First-principles data

Q: What does r²SCAN+rVV10 give for interstitial H in ScCr5Te9 [P6322]?
A: The E_bind (single H interstitial) is -0.63 eV, the relaxation volume of one H interstitial is 6.9 Å^3 and the total magnetic moment of the cell with one extra H atom relative to the pristine cell is 0.96 μ_B.

Q: What does r²SCAN give for CuPd3RhSc5 [P4/nmm]?
A: The bulk modulus is 116 GPa.

Q: What does r²SCAN give for HgMo9B9 [Imma]?
A: The formation energy is -0.5 eV per atom.

Task: estimate the r²SCAN result for ScTh2La [P4/mmm].
Answer: formation energy 0.1 eV per atom

Task: estimate the r²SCAN result for the ZnSr2S3(001) surface [Pnma] (remark: from the mean of two faces 1.2 eV apart; about 0.6 eV less on a face of like energy).
Answer: EA (semi-local DFT) 2.42 eV and semilocal ionisation potential IP = E_vac − EV 5.22 eV

Q: What does r²SCAN+rVV10 give for Rb2Ge2Se5 [R3]?
A: The V/N is 35 Å³ per atom.

Task: estimate the r²SCAN result for InBO3 [C2/c].
Answer: V/N 10 Å³ per atom
When InBO3 (R-3c) is measured, the volume is 10.36 Å³/atom (296 K, diffraction).

Task: estimate the r²SCAN result for the Mg4Sr3ON4(01-15) surface [R-3m].
Answer: surface energy σ 1.0 J/m²

Q: What does r²SCAN give for the WFeN2(10-13) surface [P63/mmc] (remark: perhaps lowered by a distortion)?
A: The surface energy σ is 2.1 J/m².

Q: What does HSE give for CdNa2GeS4 [I-4]?
A: The computed band gap is 3.4 eV.

Q: What does r²SCAN give for TiCoSb [Pnma]?
A: The crystallographic density Dx is 7.76 g/cm³, the E_hull (compound itself excluded from the hull) is 299 meV per atom, the E_coh is 4.34 eV per atom and the D(EF) is 0.52 per eV per atom.

Task: estimate the DD-RSH-CAM with spin-orbit coupling result for AsS7 [P1].
Answer: computed energy by which the lowest direct gap exceeds the band gap with the DD-RSH-CAM functional 0.16 eV